Calculated properties

We ran r²SCAN on orthorhombic Zr$_{4}$Ti$_{2}$BSb$_{2}$ (Amm2, No. 38) (+1% (100) biaxial strain) and found that its volume is 19.5 A^3/atom. When monoclinic Sn$_{4}$Si$_{7}$C (Pm, No. 6) (-2% (010) biaxial strain) is calculated with PET-OMAD-S (machine-learned potential), the total energy per atom referenced to zero strain is 7.385 meV/atom and the mean in-plane normal stress in the tension-positive convention is -2.690 GPa. We ran MS-B86bl on LaAu4Cd3 (P4/mmm) and found that its density of states N(E) averaged over approximately E$_{F}$ ± 0.2 eV is 0.400 states/eV per atom. We ran PET-MAD-S 1.6+D3(BJ) (machine-learned potential) on PbTiO3 (Amm2) and found that its volume is 12.4 A^3/atom. In the lab, PbTiO3 (P4mm) shows a volume of 12.68 Å³/atom (298 K, diffraction). When monoclinic TiCr$_{3}$C$_{2}$N$_{2}$ (C2/m, No. 12) is calculated with PET-OMat-S (machine-learned potential), the bulk modulus B is 259 GPa. When monoclinic Au$_{2}$ClF$_{3}$ (C2, No. 5) (under +3.6% shear between [001] and [010]) is calculated with r2SCAN+D3(BJ), the total energy per atom referenced to zero strain is -0.756 meV/atom and the shear stress component is -0.079 GPa. When rhombohedral Pt-Au-Sn compound PtAuSn$_{6}$ (R-3, No. 148) is calculated with GGA-PBEsol, the lowest zone-centre optic mode frequency (negative when imaginary) is 34.02 cm^-1. We ran rev-vdW-DF2 on trigonal SnSi$_{4}$C (P3m1, No. 156) (-1% (0001) biaxial strain) and found that its volume is 17.9 A^3/atom. When trigonal Co-Pd-Cu-Sn compound CoPd$_{2}$Cu$_{3}$Sn$_{6}$ (P3m1, No. 156) is calculated with MACE-MPA-0 (machine-learned potential), the lowest zone-centre optic mode frequency (negative when imaginary) is 42.20 cm^-1. We ran HSE on trigonal KCrS$_{2}$O$_{8}$ (P-3, No. 147) and found that its calculated energy gap is 5.10 eV. We ran evGW0@r2SCAN on tetragonal Rb$_{2}$CdGeSe$_{4}$ (I-4, No. 82) and found that its strong-absorption onset (α = 10 μm⁻¹) is 3.829 eV, its optical reflectivity at a wavelength of 589 nm is 14.62 %, its n(589 nm) is 2.239, its 589 nm extinction coefficient is 0.000, its n(193 nm) is 2.255 and its 193 nm extinction coefficient is 1.114. When cubic cobalt titanium oxide (CoTi$_{2}$O$_{4}$) (Fd-3m, No. 227) is calculated with r²SCAN (remark: doubtful), the magnetization M is 0.14 Bohr magnetons per atom. We ran PET-OMat-S (machine-learned potential) on Cd2HgSnTe4 (P1) and found that its lowest zone-centre optic mode frequency (negative when imaginary) is 25.38 cm^-1. We ran PBEsol+DMFT on tetragonal Mn$_{2}$IrCo$_{2}$PdGa$_{2}$ (P-4m2, No. 115) (+1.2% (001) biaxial strain) and found that its calculated energy gap is 0.00 eV. When B19 VPt (Pmma, No. 51) is calculated with r²SCAN, the volume is 14.1 A^3/atom. As measured, VPt (P4/mmm) has a volume of 14.08 Å³/atom (diffraction). When O1-nickel(IV) oxide (+1.6% uniaxial strain parallel to [1-100]) is calculated with PBEsol0, the calculated min. direct gap is 3.544 eV.